DFT results

crystal	symmetry	system	method	remark	result	measured
Co<sub>6</sub>Sc<sub>2</sub>B	Fm-3m	neutral Co monovacancy, 36-atom cell, from the pure elements	HSE06	doubtful: it includes the strain energy of another functional's geometry	defect formation energy -9.3 eV	-
(110)-oriented SnAuSb<sub>2</sub> surface	I-42d	9.0 Å film	r2SCAN	-	mean distance to the nearest neighbour 2.707 Å; distance between the film's outermost nuclei 7.397 Å; shortest distance between two atoms 2.633 Å	-
monoclinic NbLaO<sub>4</sub>	-	-	PBEsol	-	lattice constant a 7.246 Å; lattice constant b 11.42 Å; lattice constant c 5.156 Å	a = 7.358, b = 11.538, c = 5.213 Å (single crystal, single-crystal X-ray diffraction, on the paper's own axes)
(010)-oriented Co<sub>2</sub>Sc<sub>3</sub>Si<sub>4</sub> surface	C2/m	3.9 Å film	r2SCAN	-	density of states within about 0.2 eV of the Fermi level 0.724 states/eV per atom	-
H<sub>2</sub>MoO<sub>3</sub>Cl<sub>2</sub>	Pmn2<sub>1</sub>	substitutional Ta impurity at the Mo site, 1 in 4	LDA	doubtful: it includes the strain energy of another functional's geometry	substitution energy -0.6 eV	-
(110)-oriented Sn<sub>2</sub>InSb surface	I-42d	9.3 Å film	PBEsol	-	density of states within about 0.2 eV of the Fermi level 0.230 states/eV per atom	-
Zr4TaN4	I4/m	(001) surface, 6.9 Å film	optPBE-vdW	-	density of states within about 0.2 eV of the Fermi level 0.520 states/eV per atom	-
AlGeO<sub>3</sub>	P-31m	-	r2SCAN	-	hole mass (harmonic mean over directions) 0.688 m_e; shear modulus (Hill average) 77.01 GPa; Young's modulus (Hill average) 196.7 GPa; elastic constant C11 337.5 GPa; elastic constant C12 90.38 GPa; elastic constant C13 71.06 GPa	-
RhPdCu6	P4/mmm	-	SG4	-	density of states within about 0.4 eV of the Fermi level 0.706 states/eV per atom	-
Ni5AlSe2	I4/mmm	sheet, 1 layer	HSE06+D3(BJ)	doubtful: it includes the strain energy of another functional's geometry	energy of formation -0.3 eV per atom	-
(110)-oriented GaLiK<sub>2</sub>As<sub>2</sub> surface	Cmce	14.4 Å film	PBEsol+D3(BJ)	doubtful: it includes the strain energy of another functional's geometry	surface energy 0.7 J/m²	-
(100)-oriented Al<sub>2</sub>SSe<sub>2</sub> surface	Imm2	11.4 Å film	SCAN	-	ionization potential 6.6 eV	-
AlCuIrHf	F-43m	substitutional vanadium impurity at the Hf site, 1 in 8	r2SCAN	-	lattice constant a 6.219 Å; mean distance from the doped site to its 8 nearest neighbours 2.557 Å; change in volume per atom -1.582 %	-
(11-20)-oriented RhCaSb<sub>2</sub> surface	R3m	8.5 Å film	r2SCAN+rVV10	doubtful: it includes the strain energy of another functional's geometry	surface energy 0.9 J/m²	-
CsGeBrI<sub>2</sub>	P1	neutral native Br interstitial, 30-atom cell, from the pure elements	LDA	doubtful: it includes the strain energy of another functional's geometry	defect formation energy -0.4 eV	-
Al<sub>6</sub>Pt<sub>2</sub>Ti<sub>3</sub>Ta	P3m1	-	r2SCAN	-	net moment 0.2 μB per atom	-